spinel CuCr₂Se₄ by hybrid DFT (HSE06) -> maximum atom-resolved spin moment 3.161 μ_B; vs measured: ordered moment = 2.64 μB (for Cr, by polarised neutron diffraction, on a single crystal)